Simulation summary

tetragonal In2AlSb3 [I-4m2], germanium substitutional on indium, 10% Ge doping by DFT (r2SCAN) => cell parameter a 4.533 Å, lattice parameter c 19.32 Å, mean dopant–neighbour distance over the 4 closest atoms 2.738 Å, atomic volume change ΔΩ/Ω0 -0.326 %
LiI [P63mc] by PBE0 => theoretical widest DOS gap near the Fermi level EF 6.215 eV, theoretical energy gap between occupied and unoccupied states 6.215 eV [experiment: LiI (P63mc): optical gap = 6.12 eV (film, exciton spectrum)]
L10 FePt [P4/mmm], (110) surface, 7.6 Å film by DFT-PBEsol => surface energy γ 2.57 J/m2
monoclinic HfTi2TaSi8 [Pm], magnesium substitutional on titanium (site 2 of 2), on 1 of 4 sublattice sites by DFT-PBEsol => DOS within ~0.4 eV of EF 0.313 states/eV per atom
trigonal MgCdZn2S4 [P3m1] by PET-OMat-S (machine-learned potential) (remark: without LO-TO splitting) => highest-frequency Γ mode without LO–TO splitting 368 cm^-1
orthorhombic YSc2AlN4 [Cmmm] by DFT-PBE (remark: doubtful: the gap is so narrow that the bands may be inverted) => me* 0.27 m_0
monoclinic FeNbSe4 [Cm], 2D sheet, 2L by DFT (LDA) (remark: doubtful) => vacuum work function 5.06 eV
hcp Cu [P63/mmc], (0001) surface, 8.3 Å film by DFT-PBE => vacuum work function 4.74 eV [experiment: Cu (Fm-3m): work function = 4.6 eV (typical value)]